Task: estimate the PBE+D3(BJ) result for a 2D form of SSeTi in P$\bar{3}$m1 (1-layer).
Answer: electron affinity χ 5.67 eV

Task: estimate the PET-OMat-S (machine-learned potential) result for MoW$_{3}$ (0 1 0) in Cmmm (film 6.7 angstroms in thickness).
Answer: surface energy per unit area 3.12 J/m^2

Q: What does DFT-PBE give for θ-CuGa$_{2}$ (0 0 1) (film 11.5 angstroms in thickness)?
A: The average DOS within approximately ±0.2 eV of the Fermi level is 0.393 states/eV per atom.

Task: estimate the DFT-PBEsol result for HP3-S$_{2}$Si (1 1 0) (film 9.5 angstroms in thickness) (remark: doubtful: it includes the strain energy of another functional's geometry).
Answer: surface energy per unit area 0.79 J/m^2

Task: estimate the DFT-PBEsol result for C14 Al$_{2}$Zr (10$\bar{1}$0) (film 13.7 angstroms in thickness).
Answer: computed energy gap 0.00 eV
Experimentally, bulk Al2Zr (P63/mmc) has a band gap of 0 eV (a metal, no gap).

Q: What does SevenNet-0+D3(BJ) (machine-learned potential) give for the neutral point defect V$_\text{Sn}$ (site 2 of 2) in GeN$_{8}$Si$_{2}$Sn$_{3}$ in C2 (relative to the pure elements, supercell of 28 atoms)?
A: The formation energy E$_{f}$ is 7.63 eV.

Task: estimate the PET-OMat-S (machine-learned potential) result for NiPd$_{5}$ (10$\bar{1}$0) in P$\bar{3}$m1 (film 9.6 angstroms in thickness).
Answer: surface energy per unit area 1.50 J/m^2

Q: What does DFT-r2SCAN give for AlO$_{3}$Sc in R3c?
A: The m$_{h}$* (harmonic average over directions) is 1.095 m_e.

Task: estimate the PBE0@PBE result for MgSe$_{2}$Zn (11$\bar{2}$0) in P3m1 (film 6.2 angstroms in thickness).
Answer: VBM depth below vacuum 7.01 eV

Task: estimate the DFT-PBEsol result for N$_{2}$NbTa (0 1 0) in Pmm2 (film 13.2 angstroms in thickness).
Answer: computed energy gap 0.00 eV

Q: What does DFT-PBE give for the neutral point defect H$_\text{i}$ in 2H-CSi in P6$_{3}$mc (48-site supercell)?
A: The cell spin magnetic moment is 1 Bohr magnetons and the maximum local spin moment is 0.378 Bohr magnetons.

Task: estimate the DFT-r2SCAN result for the point defect Sn$_\text{Tl}$ in BaMg$_{2}$Tl in Fm$\bar{3}$m (1 out of 8).
Answer: average DOS within approximately ±0.4 eV of the Fermi level 0.389 states/eV per atom

Q: What does DFT-PBEsol give for BiO$_{6}$Ru$_{2}$Ti in R3?
A: The unit-cell parameter a is 5.135 Å, the unit cell dimension c is 15.14 Å, the D$_{calc}$ is 7.998 g cm⁻³, the mean NN distance is 2.007 Å and the average nearest-neighbor distance around Ru (CN = 6) is 2.078 Å.

Q: What does r²SCAN+D3(BJ)-ATM give for cubic GaMo$_{4}$S$_{8}$ (0 0 1) (film 9.7 angstroms in thickness) (remark: doubtful)?
A: The electron affinity χ is 5.17 eV.

Q: What does DFT-PBE give for Ge$_{2}$Se$_{2}$SnTe in P3m1?
A: The ΔH$_{f}$ is -0.24 eV atom⁻¹.

Q: What does DFT-PBEsol give for Cs$_{2}$F$_{6}$GaLi in P$\bar{3}$m1?
A: The unit-cell parameter a is 6.196 Å and the unit cell dimension c is 5.073 Å.
In the lab, Cs2F6GaLi (P-3m1) shows a = 6.249, c = 5.086 Å (diffraction).

Q: What does r²SCAN+rVV10 give for the point defect Pb$_\text{Zr}$ (site 2 of 2) in HfN$_{4}$TiZr$_{2}$ in P2/m (1 out of 8)?
A: The average DOS within approximately ±0.4 eV of the Fermi level is 0.338 states/eV per atom.

Task: estimate the DFT-r2SCAN result for orthorhombic Ag$_{3}$Sn (remark: doubtful: it includes the strain energy of another functional's geometry).
Answer: ΔH$_{f}$ 0.02 eV atom⁻¹
Experimentally, it has a formation enthalpy of -16.8 kJ/mol (298 K).

Task: estimate the DFT-PBE result for Au2PTe3I2 in Pm.
Answer: D$_{calc}$ 7.193 g cm⁻³, mean NN distance 2.819 Å, unit-cell parameter a 4.585 Å, length of lattice vector b 4.065 Å, unit cell dimension c 13.15 Å and β angle of the conventional unit cell 91.83 °

Q: What does DFT-PBE give for the point defect As$_\text{Si}$ (next to 3 Hf, 2 Si and 4 Ti) in HfSi$_{2}$Ti in Pmn2$_{1}$ (1 out of 16) (remark: doubtful: it includes the strain energy of another functional's geometry)?
A: The ΔE$_{sub}$ is 0.43 eV.

Task: estimate the r²SCAN+D3(BJ) result for MgSn3O4 in Pmm2.
Answer: computed energy gap 0.57 eV

Q: What does DFT-PBE give for the (11-20) surface of hcp Ir in P63/mmc (4.1 Å film)?
A: The mean NN distance is 2.515 Å, the film thickness (nucleus to nucleus) is 2.504 Å and the minimum interatomic distance is 2.504 Å.

Q: What does DFT-PBEsol give for FeB-type SiTi (1 0 0) (film 16.1 angstroms in thickness)?
A: The average DOS within approximately ±0.2 eV of the Fermi level is 0.504 states/eV per atom.

Q: What does WC give for Pb$_{2}$STe in P4/mmm (remark: doubtful: it includes the strain energy of another functional's geometry)?
A: The enthalpy of mixing ΔH$_{mix}$ from the Fm$\bar{3}$m end members PbS and PbTe is 91.23 meV per atom.